DFT results

r²SCAN gives Ti₂CrB₂ (#127) a calculated energy band gap of 0.00 eV.
WC gives In₂CH₂ (#119) a calculated energy band gap of 0.57 eV.
PBEsol+D3 predicts that ordered Mg₀.₅Cd₀.₅Ga₂O₄ (#216) has a calculated energy band gap of 2.06 eV.
PW91 predicts that TiNb₂N₃ (#15) has a calculated energy band gap of 0.00 eV.
GW (G0W0@PBE) predicts that Cs₂NaYF₆ (#225) has a calculated energy band gap of 10.92 eV.
GW (G0W0@PBE) predicts that wurtzite GaN (P63mc) (+1.5% uniaxial strain along [11-20], other dimensions held) has a calculated energy band gap of 2.88 eV. Experimentally, unstrained GaN (hexagonal, P63mc) has a band gap of 3.4 eV.
PBE0@PBE predicts that GeBi₃SbS₇ (#156) has a calculated energy band gap of 1.53 eV.
HSE03 gives CuInO₂ (#33) a calculated energy band gap of 1.35 eV.
GGA-PBE gives a sheet of SnGeRhVS6 a calculated energy band gap of 0.43 eV.
LAK predicts that Hg2BiCl (R3m) (at 0.5 GPa) has a calculated energy band gap of 0.00 eV.
r2SCAN+rVV10 gives YAl2N3 (P-3m1) a calculated energy band gap of 0.93 eV.
PBE0@PBE gives ordered In₀.₂₅Al₀.₇₅P₀.₅As₀.₅ (#25) (+1.5% (010) biaxial strain) a calculated energy band gap of 2.45 eV.
HSE predicts that Lu₂Sc₂InGa₂N₇ (#44) has a calculated energy band gap of 2.18 eV.
HSE06@PBE predicts that ordered Hg₀.₂₅Mg₀.₇₅S₀.₅Se₀.₅ (#156) has a calculated energy band gap of 2.11 eV.
GGA-PBEsol predicts that ZnSnO₂ (#6) (at a pressure of 8 GPa) has a calculated energy band gap of 0.00 eV.
GGA-PBE gives CaMgZnN₂ (#13) a calculated energy band gap of 1.27 eV. In experiments on CaMgZnN2 (alloy, P-3m1), the band gap is 2.45 eV (300 K, band-to-band photoluminescence peak).
HSE06@PBE gives Ge4N4OS (Cm) (-2% uniaxial strain along [010]) a calculated energy band gap of 4.15 eV.
GGA-PBE predicts that Sr3CdNb2O9 (P-3m1) (on the lattice of Sr3MgNb2O9) has a calculated energy band gap of 2.71 eV.
HSE06+D3(BJ) predicts that B1 CdS has a calculated energy band gap of 1.25 eV. Experimentally, CdS (wurtzite, zincblende) has a band gap of 2.42 eV (300 K, direct).
GGA-PBEsol gives ordered MnS₀.₅Se₀.₅ (#21) (+1.12% [001]/[100] shear strain) a calculated energy band gap of 1.04 eV.
HSE06@PBE gives Rb₂KInF₆ (#225) (+2.4% (001) biaxial strain) a calculated energy band gap of 7.39 eV.
GGA-PBEsol gives Fe₃Co₆InAl₂ (#71) a calculated energy band gap of 0.00 eV.
GGA-PBE gives Ta₃VO₁₀ (#25) a calculated energy band gap of 1.06 eV.
GW (G0W0@LDA) gives Na2LiClBr2 (P3m1) (-1% biaxial strain in the (0001) plane) a calculated energy band gap of 6.58 eV.
RPBE predicts that ordered PbHf₀.₅Zr₀.₅O₃ (#99) has a calculated energy band gap of 2.36 eV.
r²SCAN predicts that ordered Hf₀.₇₅Zr₀.₂₅O₂ (#115) (+1.5% (100) biaxial strain) has a calculated energy band gap of 4.89 eV.
GW (G0W0@PBE) gives SrMg₂N₂ (#164) ((0001) biaxial strain, ε_∥ = -3.6%, ε_⊥ = 0) a calculated energy band gap of 2.90 eV.
GGA-PBEsol gives LaB₁₂Pb (#123) (+1% (001) biaxial strain) a calculated energy band gap of 0.00 eV.
PBE0 gives PbCd5S2Se4 (Cm) (-0.75% uniaxial strain along [010]) a calculated energy band gap of 2.18 eV.
GGA-PBE predicts that Ta₅VN₃ (#8) has a calculated energy band gap of 0.00 eV.
PBE0+D4 predicts that 2H-AgGaO2 (P63/mmc) has a calculated energy band gap of 2.94 eV. Measurements on AgGaO2 (β, cristobalite type) find a band gap of 2.18 eV.
r²SCAN predicts that 4H-SiC (#186) (uniaxially strained by +1% along [0001]) has a calculated energy band gap of 2.53 eV. In experiments on unstrained SiC (4H, P63mc), the band gap is 3.1 eV (298 K).